According to r2SCAN+U, Hf$_{2}$MoO$_{6}$ (space group Pbcn) has a ρ of 8.40 g/cm3 and an energy above the convex hull of competing phases of 55 meV/atom. At the r2SCAN level, Na$_{4}$C$_{4}$As (space group P$\bar{3}$m1) shows a total magnetic moment per atom of 0.00 μ_B/atom. At the r2SCAN level, the (101) surface of Co5Ge2B (space group I4/mcm) shows a work function φ of 4.72 eV. At the r2SCAN level, zinc-blende ZnSe (space group F$\bar{4}$3m) shows a r2SCAN high-frequency relative permittivity of 6.40. Experiment gives it an electronic permittivity of 5.9.